Calculated properties

## orthorhombic potassium palladium platinum hydride (K4PdPtH4) (space group Cmmm)
r2SCAN+SOC results
ΔEf: -0.33 eV per atom

## B4PAs2Sb (space group Pmm2)
GGA-PBEsol results
average electron effective mass: 0.30 mₑ

## K2CuIrH6 (space group P-3m1), +1% biaxial strain in the (0001) plane, other dimensions held
HSE results
remark: without LO-TO splitting
highest phonon wavenumber at q = 0 (without LO–TO splitting): 2005 1/cm

## Ni3Sn (space group P63/mmc)
GGA-PBEsol results
volume per atom: 12.4 Å³ per atom
experimental value: volume 12.89 Å³/atom (diffraction)

## hexagonal Hg3S2Te (space group P6_3mc)
PET-OMAD-S (machine-learned potential) results
elastic stiffness constant C44: 3.45 GPa
Hill-averaged Poisson ratio: 0.422
polycrystalline longitudinal sound velocity: 2.777 km s⁻¹
S-wave velocity of the polycrystalline material: 1.019 km s⁻¹
Debye temperature from elastic wave velocities: 113.2 K

## orthorhombic W-Nb-Rh compound W3NbRh2 (space group Fmm2)
r²SCAN results
electronic density of states near the Fermi level (within about 0.2 eV): 0.939 states/eV per atom
ħω_p (directional average): 3.763 eV
direction-averaged ρλ: 11.59 10⁻¹⁶ Ω m²

## tetragonal calcium osmium oxide (CaOsO4) (space group I4_1/a)
HSE results
volume per atom: 13.1 Å³ per atom

## Cs2MoOF5 (space group I4mm), -3.6% biaxial strain in the (001) plane, other dimensions held
PBEsol0 results
magnetization M: 0.11 μB/atom

## orthorhombic magnesium zinc oxide (Mg3ZnO4) (space group Pmm2)
WC results
volume per atom: 11.3 Å³ per atom

## LiSr2CuO4 (space group P4/mmm), on the lattice of LiSr2AgO4
PBEsol+DMFT results
calculated band gap: 1.47 eV

## trigonal potassium silver zirconium fluoride (KAgZrF6) (space group P312)
PET-MAD-S 1.6 (machine-learned potential) results
volume per atom: 18.4 Å³ per atom

## orthorhombic Ti-Ta-Mo compound TiTaMo6 (space group Amm2)
AM05 results
electronic density of states near the Fermi level (within about 0.2 eV): 0.520 states/eV per atom

## trigonal Pt-Au compound Pt3Au2 (space group P-3m1)
DFT-LDA results
electronic density of states near the Fermi level (within about 0.2 eV): 0.966 states/eV per atom

## rhombohedral sodium lanthanum telluride (NaLaTe2) (space group R-3m)
GGA-PBEsol results
remark: without LO-TO splitting
highest phonon wavenumber at q = 0 (without LO–TO splitting): 154 1/cm

## tetragonal calcium iridium manganese silicide (CaIrMnSi2) (space group I-4m2)
r²SCAN results
volume per atom: 16.5 Å³ per atom

## hexagonal francium scandium selenide (FrScSe2) (space group P6_3/mmc)
GGA-PBEsol results
bulk modulus B: 42 GPa